Formula, Space group, Theory, Remark, Magnetic moment per atom [μB per atom], experiment
RbAcS2, R-3m, r²SCAN+rVV10, -, 0.00, -
OsSiZr, "Pnma, No. 62", r2SCAN meta-GGA, -, 0.00, -
InMgN, "P-3m1, No. 164", r²SCAN+rVV10, -, 0.00, -
Br5Ca4P, "C2/m, No. 12", r²SCAN+rVV10, -, 0.00, -
AgHg3Y2, "Pmm2, No. 25", r²SCAN+rVV10, -, 0.00, -
IrLi2Si, "F-43m, No. 216", r2SCAN meta-GGA, -, 0.00, -
RbMo3S3, P63/m, r2SCAN meta-GGA, -, 0.00, -
BrCrS, "Pmmn, No. 59", r²SCAN+rVV10, the magnetic order is undecided, 1.00, "saturation moment per atom 0.9167 μB (orthorhombic layered van der Waals, single crystal, in a saturating field, magnetization)"
NaHg2O2I, P6222, r2SCAN meta-GGA, -, 0.00, -
As5Na11Si6Te22, "C2, No. 5", r²SCAN+rVV10, -, 0.00, -
As4BrCsO6, "P6/mmm, No. 191", r²SCAN+rVV10, -, 0.00, -
FO7Ta3, "Cmm2, No. 35", r²SCAN+rVV10, -, 0.00, -
CdCu2Se4Si, "Pmn21, No. 31", r2SCAN meta-GGA, -, 0.00, -
PdCu4Zn2, I4/mmm, r2SCAN meta-GGA, -, 0.00, -
C4CaN4Se4Zn, "P-1, No. 2", r2SCAN meta-GGA, -, 0.00, -
Br3GeRb, "R3c, No. 161", r2SCAN meta-GGA, -, 0.00, -